According to SevenNet-0 (machine-learned potential), Ti2NiB2 (Cmmm) (remark: without LO-TO splitting) has a highest zone-center phonon frequency of 767 cm⁻¹.

According to HISS, tetragonal La₃FeSb (P4mm) has a volume of 29 Å³ per atom.

According to DFT-r2SCAN, cubic Au₃NbTe₄ (P4̄3m) ((110) plane strained biaxially by -3%, remaining dimensions unchanged) has a mean distance to the nearest neighbour of 2.692 Å, a shortest distance from Nb to its first shell of neighbours of 2.734 Å and a longest distance from Nb to its first shell of neighbours of 2.734 Å.

At the SevenNet-l3i5 (machine-learned potential) level, AlAsS3Se (P1) (remark: without LO-TO splitting) shows a highest zone-center phonon frequency of 414 cm⁻¹.

At the rigid-ion Morse (force field) level, cubic perovskite BaZrO₃ (+1% uniaxial deformation along [001]) shows a volume of 15 Å³ per atom. In experiments on unstrained BaZrO3 (Pm-3m), the volume is 14.73 Å³/atom (diffraction).

At the MS2 level, cubic Ba₂YAsO₆ (Fm3̄m) shows a mean electron effective mass of 0.53 electron masses.

According to DFT-HSE06, monoclinic ScBiO₃ (Cc) (biaxially strained by +1.5% in the (001) plane) has a volume of 14 Å³ per atom. As measured, unstrained ScBiO3 (C2) has a volume of 13.73 Å³/atom (diffraction).

According to GW (G0W0 from LDA), cubic NaCdCl₃ (Pm3̄m) has a theoretical smallest direct gap of 4.934 eV.